First-principles data

PBEsol gives BeTe (F-43m) (+0.5% strain applied along the [001] axis) (remark: without LO-TO splitting) a highest-frequency Γ mode without LO–TO splitting of 470 1/cm. In experiments on BeTe (F-43m), the highest zone-centre phonon is 461 cm⁻¹ (film, Raman scattering).
HSE06 gives RuAgZnSn (F-43m) (at the lattice parameters of RuRhZnSn) (remark: doubtful: differences from other cells or methods may come from unequal k-meshes, smearings or other settings; without LO-TO splitting) a highest-frequency Γ mode without LO–TO splitting of 206 1/cm.
PET-OMAD-S (machine-learned potential) predicts that Lu5ScWO12 (P1) (remark: without LO-TO splitting) has a highest-frequency Γ mode without LO–TO splitting of 775 1/cm.
r2SCAN gives ZnSe (R3m) (+2% biaxial strain in (0001), no Poisson relaxation) (remark: without LO-TO splitting) a highest-frequency Γ mode without LO–TO splitting of 228 1/cm. In the lab, unstrained ZnSe (zinc blende, F-43m) shows a highest zone-centre phonon of 205 cm⁻¹ (powder, 300 K, Raman scattering).
HSE06 predicts that FeSi-type RuSi (P213) (+1.5% uniaxial strain along [001]) (remark: without LO-TO splitting) has a highest-frequency Γ mode without LO–TO splitting of 458 1/cm.
PBEsol gives ordered In0.2Ga0.6Al0.2Sb (R3m) (under biaxial strain of -2% in the (0001) plane) (remark: without LO-TO splitting) a highest-frequency Γ mode without LO–TO splitting of 322 1/cm.
r2SCAN gives YCo (Cmcm) (on the lattice of YGe) (remark: without LO-TO splitting) a highest-frequency Γ mode without LO–TO splitting of 285 1/cm.
HSE12s predicts that β1-Ni3Si (+2.25% shear deformation between [110] and [001]) (remark: without LO-TO splitting) has a highest-frequency Γ mode without LO–TO splitting of 340 1/cm.
HSE06 gives GaAlNP (P3m1) (at the lattice parameters of GaAlNAs) (remark: without LO-TO splitting) a highest-frequency Γ mode without LO–TO splitting of 700 1/cm.
PBEsol gives ordered Hf0.5Ti0.5MoSi2 (Pm) (remark: without LO-TO splitting) a highest-frequency Γ mode without LO–TO splitting of 445 1/cm.
HSE12s gives TiPt3 (I4/mmm) (remark: without LO-TO splitting) a highest-frequency Γ mode without LO–TO splitting of 185 1/cm.
SevenNet-0 (machine-learned potential) predicts that TiAlC2 (P4/mmm) (remark: without LO-TO splitting) has a highest-frequency Γ mode without LO–TO splitting of 739 1/cm.
r2SCAN predicts that Hg7Se5Te2 (R3m) (remark: without LO-TO splitting) has a highest-frequency Γ mode without LO–TO splitting of 171 1/cm.
PET-OMat-S+D3(BJ) (machine-learned potential) gives ordered Mg0.2Cd0.2Zn0.6Se (R3m) (remark: without LO-TO splitting) a highest-frequency Γ mode without LO–TO splitting of 325 1/cm.
PBEsol gives MgYGaO4 (Imma) (remark: without LO-TO splitting) a highest-frequency Γ mode without LO–TO splitting of 666 1/cm.
CAM-B3LYP gives MgCd2Te3 (Cmc21) (on the lattice of MgHg2Te3) (remark: without LO-TO splitting) a highest-frequency Γ mode without LO–TO splitting of 247 1/cm.
r2SCAN predicts that YSi2 (P6/mmm) (+1.2% uniaxial strain along [1-100]) (remark: without LO-TO splitting) has a highest-frequency Γ mode without LO–TO splitting of 426 1/cm.
MACE-MPA-0 (machine-learned potential) gives CuAu-type MnRh (remark: without LO-TO splitting) a highest-frequency Γ mode without LO–TO splitting of 197 1/cm.
MACE-MPA-0 (machine-learned potential) predicts that CaFe2O4-type SrSc2O4 (remark: without LO-TO splitting) has a highest-frequency Γ mode without LO–TO splitting of 624 1/cm.
PBEsol gives Hf2AsP (R3m) (remark: without LO-TO splitting) a highest-frequency Γ mode without LO–TO splitting of 386 1/cm.
PET-OMat-S (machine-learned potential) predicts that ScHfZnGa (P4mm) (remark: without LO-TO splitting) has a highest-frequency Γ mode without LO–TO splitting of 215 1/cm.
N12 predicts that NbAs (I41md) (remark: without LO-TO splitting) has a highest-frequency Γ mode without LO–TO splitting of 284 1/cm. As measured, it has a highest zone-centre phonon of 275 cm⁻¹ (body-centred tetragonal, non-centrosymmetric (C4v), single crystal, 300 K, Raman spectroscopy).
PBEsol gives Pb3SnSe3Te (R3m) (remark: without LO-TO splitting) a highest-frequency Γ mode without LO–TO splitting of 149 1/cm.
r2SCAN gives Hf2VAu (P4/mmm) (remark: without LO-TO splitting) a highest-frequency Γ mode without LO–TO splitting of 238 1/cm.
PBEsol predicts that TaW2CN2 (Amm2) (remark: without LO-TO splitting) has a highest-frequency Γ mode without LO–TO splitting of 668 1/cm.
PBEsol gives RuRh3Pt4 (P4/mmm) (remark: without LO-TO splitting) a highest-frequency Γ mode without LO–TO splitting of 212 1/cm.
optB88-vdW gives Cs2H2FI3 (Fmm2) (remark: without LO-TO splitting) a highest-frequency Γ mode without LO–TO splitting of 2758 1/cm.
r2SCAN gives Ag5Au (Pmmm) (remark: without LO-TO splitting) a highest-frequency Γ mode without LO–TO splitting of 159 1/cm.
SevenNet-l3i5 (machine-learned potential) predicts that Ti2Pd2GeSi (R3m) (remark: without LO-TO splitting) has a highest-frequency Γ mode without LO–TO splitting of 291 1/cm.
LDA predicts that TiS2 (R3m) (on the lattice of TiSe2) (remark: without LO-TO splitting) has a highest-frequency Γ mode without LO–TO splitting of 355 1/cm.
r2SCAN gives Na3ReO4 (I-42m) (remark: without LO-TO splitting) a highest-frequency Γ mode without LO–TO splitting of 871 1/cm.
HSE06 predicts that Sc3SiC (Pm-3m) (remark: without LO-TO splitting) has a highest-frequency Γ mode without LO–TO splitting of 567 1/cm.